When MoTi₅C₄Si₂ (P3m1, no. 156) is calculated with SevenNet-l3i5 (machine-learned potential), the atomic volume is 12 Å³/atom.
We ran WC on SrAl₂C₂ (P3̄m1, no. 164) (+0.8% equibiaxial strain in (0001)) and found that its atomic volume is 14 Å³/atom.
We ran MACE-MPA-0 (machine-learned potential) on Y4AsBiSb2 (Cmmm) (-1.2% biaxial strain in the (001) plane) and found that its atomic volume is 29 Å³/atom.
When orthorhombic Bi₂SiO₅ (Cmc2₁, no. 36) (uniaxially strained by -2% along [100]) is calculated with optB88-vdW, the atomic volume is 14 Å³/atom.
When Yb₂BiTe (R3̄m, no. 166) is calculated with r2SCAN (remark: doubtful: it relaxed to a cell whose proportions differ from the given one's by over 8%), the atomic volume is 32 Å³/atom.
When ordered Sc₀.₂₅Al₀.₇₅N (R3m, no. 160) (+1.5% equibiaxial strain in (0001)) is calculated with PBEsol, the atomic volume is 12 Å³/atom.
When Ga3BP4 (R3m) (-1% uniaxial strain along [0001]) is calculated with PBEsol, the atomic volume is 18 Å³/atom.
When Ni₂ZnGe (P4/mmm, no. 123) is calculated with HSE06, the atomic volume is 12 Å³/atom.
We ran SCAN+rVV10 on ZrNiSi₄ (R3̄m, no. 166) and found that its atomic volume is 15 Å³/atom.
When orthorhombic perovskite SrPbO₃ is calculated with LDA, the atomic volume is 15 Å³/atom. Experiment gives SrPbO3 (Pnma) a volume of 14.54 Å³/atom (diffraction).
We ran r2SCAN on Cu₂SiO₄ (I4̄2d, no. 122) (+0.8% equibiaxial strain in (001)) and found that its atomic volume is 11 Å³/atom.
When Cu3TaSe3Te (R3m) is calculated with OFR2, the atomic volume is 23 Å³/atom.
When Au₃Al (P6̄m2, no. 187) is calculated with r2SCAN-L, the atomic volume is 18 Å³/atom.
We ran PET-OMat-S (machine-learned potential) on CoPt₈ (I4/mmm, no. 139) and found that its atomic volume is 15 Å³/atom.
We ran r2SCAN+D3(BJ) on Li2NaTaS4 (P-42m) (+4.5% biaxial strain in the (001) plane) and found that its atomic volume is 33 Å³/atom.
We ran PBEsol on InI (Cmcm) and found that its atomic volume is 35 Å³/atom. Experimentally, it has a volume of 37.35 Å³/atom (diffraction).